{"formula": "Ni5ZrO4(BO3)2", "sg": "Pnma, No. 62", "xc": "r2SCAN+U", "largest site-resolved magnetic moment [μ_B]": 1.70, "saturation magnetization [T]": 0.00, "FM stabilisation energy against the most favourable competing order [meV per magnetic atom]": -16}
{"formula": "Fe3Al8", "sg": "C2/c, No. 15", "xc": "DFT (r2SCAN)", "largest site-resolved magnetic moment [μ_B]": 1.17, "saturation magnetization [T]": 0.00, "magnitude of the spin polarization at the Fermi level [%]": 0.00, "FM stabilisation energy against the most favourable competing order [meV per magnetic atom]": -54}
{"formula": "Na2MnO3", "sg": "C2/m, No. 12", "xc": "r2SCAN+U", "largest site-resolved magnetic moment [μ_B]": 2.68, "saturation magnetization [T]": 0.00, "FM stabilisation energy against the most favourable competing order [meV per magnetic atom]": -10}
{"formula": "CeIr3", "sg": "R-3m, No. 166", "xc": "DFT (r2SCAN)", "remark": "the magnetic order is undecided", "largest site-resolved magnetic moment [μ_B]": 0.38, "saturation magnetization [T]": 0.01, "magnitude of the spin polarization at the Fermi level [%]": 1, "FM stabilisation energy against the most favourable competing order [meV per magnetic atom]": 0.0}
{"formula": "Mg4CoIn7Sn4As16", "sg": "I-4, No. 82", "xc": "r2SCAN+rVV10", "largest site-resolved magnetic moment [μ_B]": 1.98, "saturation magnetization [T]": 0.03, "magnitude of the spin polarization at the Fermi level [%]": 96, "FM stabilisation energy against the most favourable competing order [meV per magnetic atom]": 19}
{"formula": "breathing pyrochlore LiInCr4S8", "xc": "DFT (r2SCAN)", "largest site-resolved magnetic moment [μ_B]": 2.78, "saturation magnetization [T]": 0.53, "FM stabilisation energy against the most favourable competing order [meV per magnetic atom]": 6}
{"formula": "Mo16CoNi31", "sg": "Fmm2, No. 42", "xc": "DFT (r2SCAN)", "remark": "the magnetic order is undecided", "largest site-resolved magnetic moment [μ_B]": 1.22, "saturation magnetization [T]": 0.00, "magnitude of the spin polarization at the Fermi level [%]": 0.00, "FM stabilisation energy against the most favourable competing order [meV per magnetic atom]": -2}
{"formula": "SrMnGe", "sg": "P4/nmm, No. 129", "experiment": "ordered moment = 3.29 μB (powder, for Mn, neutron diffraction)", "xc": "DFT (r2SCAN)", "largest site-resolved magnetic moment [μ_B]": 4.03, "saturation magnetization [T]": 0.00, "FM stabilisation energy against the most favourable competing order [meV per magnetic atom]": -279}
{"formula": "Sm2Mn12P7", "sg": "P-6", "xc": "DFT (r2SCAN)", "remark": "4f moments left out", "largest site-resolved magnetic moment [μ_B]": 3.80, "saturation magnetization [T]": 0.00, "magnitude of the spin polarization at the Fermi level [%]": 0.00, "FM stabilisation energy against the most favourable competing order [meV per magnetic atom]": -109}
{"formula": "La4SiO2", "sg": "Cmcm, No. 63", "xc": "DFT (r2SCAN)", "remark": "the magnetic order is undecided", "largest site-resolved magnetic moment [μ_B]": 0.09, "saturation magnetization [T]": 0.06, "magnitude of the spin polarization at the Fermi level [%]": 15}
{"formula": "Cs7BaPd4I24", "sg": "Fmm2, No. 42", "xc": "HSEsol", "largest site-resolved magnetic moment [μ_B]": 0.16, "saturation magnetization [T]": 0.01}
{"formula": "VBe16Sn7Ge8As32", "sg": "P-4, No. 81", "xc": "DFT (r2SCAN)", "largest site-resolved magnetic moment [μ_B]": 1.20, "saturation magnetization [T]": 0.00, "FM stabilisation energy against the most favourable competing order [meV per magnetic atom]": -2}
{"formula": "Ba24Hf5ReO36", "sg": "P-3, No. 147", "xc": "r2SCANh", "remark": "the magnetic order is undecided", "largest site-resolved magnetic moment [μ_B]": 1.45, "saturation magnetization [T]": 0.03}
{"formula": "Ni16Ti7SbO32", "sg": "P-43m, No. 215", "xc": "hybrid DFT (HSE06)", "remark": "the magnetic order is undecided", "largest site-resolved magnetic moment [μ_B]": 1.71, "saturation magnetization [T]": 0.62, "FM stabilisation energy against the most favourable competing order [meV per magnetic atom]": 1}
{"formula": "NbMoSe4", "sg": "Pmmn, No. 59", "xc": "r2SCAN+rVV10", "largest site-resolved magnetic moment [μ_B]": 0.33, "saturation magnetization [T]": 0.00, "FM stabilisation energy against the most favourable competing order [meV per magnetic atom]": -21}
{"formula": "NaCrSe2", "sg": "R-3m, No. 166", "experiment": "ordered moment = 2.3 μB (for Cr, neutron diffraction), saturation moment per atom = 0.75 μB (single crystal, in a saturating field, 2 K, SQUID magnetometry)", "xc": "r2SCAN+rVV10", "remark": "the magnetic order is undecided", "largest site-resolved magnetic moment [μ_B]": 2.96, "saturation magnetization [T]": 0.43, "FM stabilisation energy against the most favourable competing order [meV per magnetic atom]": 0.0}